First-principles data

formula; symmetry; system; method; remark; magnetic moment [Bohr magnetons per atom]; observed
K₂MnCl₄Br₂ (101); I4/mmm, tetragonal; 17.0 Å thin film; HISS; -; 0.33; -
Rb₂LiCrBr₆; P3̄m1, trigonal; -; r2SCAN+rVV10; -; 0.30; -
Pt₂Ni (001); I4/mmm, tetragonal; 16.5 Å thin film; HSEsol; -; 0.58; -
MgCuSiO4; Imma; -; PBEsol; -; 0.14; -
RbCrVCl₆ (112̄0); P312, trigonal; 6.2 Å thin film; PBEsol; -; 0.67; -
Fe6Ga2B; P-62m; -; PBEsol; -; 1.38; -
MnBi2FeO6; R-3; -; PBEsol; -; 0.70; -
Hf4Ir4Co4Zn3In; P-43m; -; PBEsol; -; 0.08; -
RuNi₅ (010); Pmmn, orthorhombic; 3.7 Å thin film; HSE06; -; 1.07; -
NiCuF₆ (112̄0); R3̄, rhombohedral; 12.2 Å thin film; PBEsol; -; 0.22; -
TiMnRh2; P4/mmm; (110) surface, 8.7 Å film; r2SCAN; -; 1.10; -
EuPtGe (001); P2₁3, cubic; 9.7 Å thin film; HISS; -; 2.36; -
PrCd₂; -; thin (101̄0)-oriented layer, ~9 Å thick; PBEsol; -; 0.98; -
Mn6Ge2P; P-62m; (10-10) surface, 5.5 Å film; PBEsol; -; 1.61; -
Fe₅Co₄; I4/mmm, tetragonal; -; PBEsol; -; 2.20; -
Co₂Cu₃AgAl₄; Amm2, orthorhombic; -; PBEsol; -; 0.31; -
MgV₂Cl₆; C2/m, monoclinic; freestanding sheet, 1-layer; HSE06+D3(BJ); not the ground state; 0.67; -
YbFeGe; C2/m; (010) surface, 4.1 Å film; PBEsol+SOC; 4f moments left out; 0.58; -
Mn₂VS₄; C2/m, monoclinic; -; vdW-DF-cx; -; 1.45; -
hexagonal CsVCl₃ (112̄0); -; 10.8 Å thin film; HISS; not the ground state; 0.60; -
NbVSb₄ (010); Cm, monoclinic; 3.6 Å thin film; vdW-DF2; -; 0.24; -
Rh₇Ni; Immm, orthorhombic; -; PBEsol; -; 0.25; -
PtNi₅; P3̄m1, trigonal; -; r2SCAN; -; 0.69; -
Cr2Hf2C3; C2/m; (001) surface, 4.8 Å film; PBEsol; -; 0.23; -
WNi₂; -; thin (110)-oriented layer, ~11 Å slab cut parallel to {111} of the cubic parent structure, with Co occupying the outermost Ni sites; r2SCAN; -; 0.34; -
KOsOBr₄; C2/m, monoclinic; freestanding sheet, 1-layer; LDA; doubtful; 0.00; -
Cs₂IrClBr₅ (100); I4mm, tetragonal; 11.0 Å thin film; BEEF-vdW; -; 0.11; -
CoPtCu; I4mm, tetragonal; -; PBEsol+SOC; -; 0.68; -
Co₇Cu₃; Amm2, orthorhombic; -; PBEsol; -; 1.09; -
Mn6SiGe3; R3m; -; PBEsol; -; 0.60; -
EuRhAl₄Si₂; P4/mmm, tetragonal; -; PBEsol; -; 0.85; saturation moment per atom = 0.875 μB (tetragonal ordered KCu4S3-type, single crystal, 1.8 K, isothermal magnetization)
Sc₅Co₄Sn; P4/mmm, tetragonal; -; PBEsol; doubtful; 0.04; -